Simulation summary

Calculations on CrTaO4 (Cmmm) (-1% biaxial strain in the (001) plane) with GGA-PBEsol yield a total magnetic moment per atom of 0.5 μ_B/atom.

Calculations on monoclinic Ge5Si2C3 (Cm) with PET-MAD-S 1.6 (machine-learned potential) (remark: without LO-TO splitting) yield a highest Γ-point phonon frequency of 1043 cm^-1.

With LDA, we obtain for cubic ZnO (zinc oxide) (Fm-3m) (on the lattice of NiO) a bulk modulus K of 359 GPa. In the lab, unstrained ZnO (wurtzite, P63mc) shows a bulk modulus of 139 GPa.

With GGA-PBEsol, we obtain for hexagonal CaPt5 (P6/mmm) an average DOS within approximately ±0.2 eV of the Fermi level of 0.576 states/eV per atom.

With GGA-PBE, we obtain for WC-type tungsten mononitride (+1.6% biaxial strain in the (0001) plane) an average DOS within approximately ±0.2 eV of the Fermi level of 0.529 states/eV per atom, a mean Fermi velocity ⟨v_F⟩ of 6.807 10⁵ m/s and a direction-averaged in-plane stress σ_ip (positive for tension) of 9.282 GPa.

With revTPSS, we obtain for tetragonal PbSnSeTe (P4/mmm) (-1% biaxial strain in the (001) plane) a strain energy per atom of 2.575 meV/atom and a direction-averaged in-plane stress σ_ip (positive for tension) of -1.390 GPa.

Calculations on wurtzite GaP (P63mc) (+0.5% uniaxial strain along [1-100]) with GGA-PBEsol yield a direction-averaged hole mass m_h (harmonic mean) of 0.271 mₑ, a strain energy per atom of 0.174 meV/atom and a uniaxial stress (tension positive) of 0.705 GPa. In the lab, unstrained GaP (phase not stated) shows a hole mass of 0.6 m_e (4 K).

With r²SCAN, we obtain for trigonal Co3PdMn2 (P3m1) (+2.25% shear strain between [0001] and [11-20]) a total magnetic moment per atom of 1.6 μ_B/atom.

With GGA-PBE, we obtain for AuSbSn2 (P-3m1) a lowest zone-center optical phonon frequency (negative if imaginary) of 51.92 cm^-1.

With MACE-MPA-0 (machine-learned potential), we obtain for monoclinic ordered CuIn0.5Ga0.5O2 (C2/m) a formation energy per atom of -1.3 eV per atom.

With PBE+U, we obtain for rhombohedral CoO (cobalt(II) oxide) (R3m) (-3% biaxial strain in the (0001) plane) a highest spin magnetic moment among all atomic sites of 2.547 Bohr magnetons. When unstrained CoO (NaCl type) is measured, the ordered moment is 3.8 μB (for Co, low temperature, type 2 structure, moment 11.5 deg from [001], neutron diffraction).

With LDA, we obtain for trigonal CuSbSe2 (copper antimony diselenide) (P3m1) a mean atomic volume of 24 Å^3/atom.

Calculations on Cd2SeTe (P3m1) (+3% biaxial strain in the (0001) plane, other dimensions held) with GGA-PBE yield a mean nearest-neighbor separation of 2.781 Å, a distance from cadmium to the closest atom in its first coordination shell of 2.720 Å and a longest center-to-vertex distance in the Cd coordination polyhedron of 2.906 Å.

Calculations on trigonal tellurium with optB86b-vdW yield a mean atomic volume of 33 Å^3/atom. As measured, it has a volume of 33.77 Å³/atom (diffraction).

With PBE+D4, we obtain for rock-salt gallium arsenide (Fm-3m) a bulk modulus K of 83 GPa. When GaAs (cubic, F-43m) is measured, the bulk modulus is 75 GPa.

Calculations on cubic RbO4Cl (F-43m) (+2.4% biaxial strain in the (001) plane) with GGA-PBE (remark: doubtful) yield a direction-averaged hole mass m_h (harmonic mean) of 3.453 mₑ.

With GGA-PBEsol, we obtain for monoclinic FeCoB2 (P21/m) (-1.2% biaxial strain in the (010) plane) a total magnetic moment per atom of 0.0 μ_B/atom.

With PET-OMat-S (machine-learned potential), we obtain for rhombohedral ordered In2Si0.5Ge1.5O7 (R-3m) (-3% uniaxial strain along [1-100]) a mean atomic volume of 11 Å^3/atom.

With SevenNet-0 (machine-learned potential), we obtain for BaSrZr2Te6 (P-6m2) (remark: without LO-TO splitting) a highest Γ-point phonon frequency of 157 cm^-1.

With PET-OMat-S (machine-learned potential), we obtain for orthorhombic Ti3Nb2VN6 (Amm2) (-1.5% biaxial strain in the (001) plane) a strain energy per atom of 8.114 meV/atom and a direction-averaged in-plane stress σ_ip (positive for tension) of -8.972 GPa.

Calculations on bromargyrite (silver bromide) (at 1.5 GPa) with r²SCAN yield a mean atomic volume of 23 Å^3/atom. Experimentally, AgBr (Fm-3m) at ambient pressure has a volume of 24.04 Å³/atom (diffraction).

With r²SCAN, we obtain for trigonal Ge5Si (P-3m1) a calculated band-gap energy of 0.2 eV.

Calculations on HfSnSi2O8 (I-4m2) (-1% biaxial strain in the (110) plane) with GGA-PBEsol yield a mean atomic volume of 11 Å^3/atom.

With GGA-PBEsol, we obtain for Ba2ScTaO6 (P4/mmm) (-3.6% biaxial strain in the (001) plane, other dimensions held) (remark: doubtful) a m_e* of 0.41 mₑ.